Calculated properties

Compound; Space group; Case; experiment; Functional; Calculated Eg [eV]
LiTl2InF6; Fm-3m; -; -; HSE; 5.28
defect chalcopyrite ZnGa2Se4; I-4; -; band gap 2.47 eV (powder, 295 K, diffuse reflectance); DD-r2SCANH with spin-orbit coupling; 2.76
ZrBH; R-3m; -; -; GGA-PBE; 0.00
Hf3Ni3Sb2As2; I213; -; -; HSE; 0.86
Li2WO4; Fd-3m; -; Li2WO4 (R-3): optical gap 3.5 eV (indirect allowed Tauc fit, UV-Vis Kubelka-Munk Tauc plot); HSE; 6.39
Ba4Cd3O4S3; P63mc; -; -; HSE; 3.02
Th2Zn; I4/mcm; -; -; r²SCAN; 0.00
FePd2Te2; Ibam; -; -; r²SCAN; 0.00
Sc2O2S; P63/mmc; -; -; GW (G0W0@r2SCAN); 3.88
RbCu2O2F; I41md; -; -; HSE; 3.53
AgBiTe2; P4/mmm; -; AgBiTe2 (rocksalt (B1), Fm-3m): band gap 0.3 eV; HSE; 0.00
CsSnBr3; P212121; no spin; -; HSEsol; 1.95
CH3I; Pnma; -; -; r2SCAN+D4; 3.77
MgTiH4; P4/mmm; -; -; r²SCAN; 0.00
LiCaBi; Pnma; -; -; HSE; 1.09
vacancy-ordered double perovskite Cs2PdBr6; -; -; band gap 1.6 eV; HSE; 1.45
r-BS; R-3m; start: r²SCAN; optical gap 3.1 eV (rhombohedral (r-BS), powder, absorption onset at 400 nm, p-type, UV-vis absorption); GW (G0W0@r2SCAN); 3.45
CdThF6; P21/m; -; -; HSE; 7.48
Ba4O2TeSe; P4mm; -; -; HSE; 2.75
SrTaAsO6; P-6c2; -; -; HSE; 4.32
titanite-type CaGe2O5; C2/c; -; -; DD-r2SCANH with spin-orbit coupling; 6.12
LiMgInO3; Imm2; -; -; HSE; 4.25
BaBi2; P21/m; -; -; r2SCAN+rVV10; 0.00
Fe2CrO3F3; R-3; -; -; r2SCAN+U; 2.01